compound & symmetry & case & measured & functional & calculated band-gap energy [eV] \\
\hline
CuInF4 & C2/m & -2.4% biaxial strain in the (001) plane & - & DFT-PBEsol & 0.00 \\
Cr2WMoN4 & P3m1 & - & - & DFT-PBEsol & 0.00 \\
InP (indium phosphide) & - & - & band gap 1.29 eV (zincblende, 300 K) & HSE06@PBE & 1.33 \\
In2CH2 & I-4m2 & on the lattice of Y2CH2 & - & DFT-PBEsol & 0.73 \\
ordered GaSe$_{0.75}$S$_{0.25}$ & #156 & +5.4% [11-20]/[0001] shear strain & - & PBE+D3(BJ) & 0.89 \\
HfSi$_{2}$GeO$_{8}$ & #10 & - & - & DFT-PBE & 1.91 \\
MnFePdNi9 & P4mm & - & - & DFT-PBEsol & 0.00 \\
PbSb2O6-type calcium metaantimonate & #162 & +2.25% strain applied along the [1-100] axis & unstrained CaSb2O6 (layered structure, P-31m): band gap 3.6 eV & GLLB-SC & 5.39 \\
BiOF & R-3m & -3.6% biaxial strain in the (0001) plane, other dimensions held & unstrained BiOF (P4/nmm): band gap 3.6 eV (direct) & DFT (r2SCAN) & 3.21 \\
MgBe$_{2}$P$_{2}$ & #164 & - & - & HSE06@PBE & 1.27 \\
wurtzite GaP & P63mc & - & GaP (P63mc): band gap 2.19 eV (nanostructure, film, 10 K, photoluminescence excitation) & GW (G0W0 from PBE) & 1.91 \\
ordered BaZr$_{0.5}$Ti$_{0.5}$O$_{3}$ & #139 & lattice parameters set to Sr$_{2}$ZrTiO$_{6}$ values & unstrained BaZr0.5Ti0.5O3 (alloy, Pm-3m): band gap 3.3 eV (diffuse reflectance) & DFT (r2SCAN) & 2.96 \\
Ni4Ag5Sn3 & P3m1 & on the lattice of Ni4Cu5Sn3 & - & DFT-PBEsol & 0.00 \\
rhombohedral BiAlO$_{3}$ & #161 & - & - & DFT-PBEsol & 2.79 \\
Al$_{3}$PAs$_{2}$ & #119 & - & - & GW (G0W0 from PBE) & 2.10 \\
WZrS$_{4}$ & #82 & - & - & DFT-PBEsol & 0.00 \\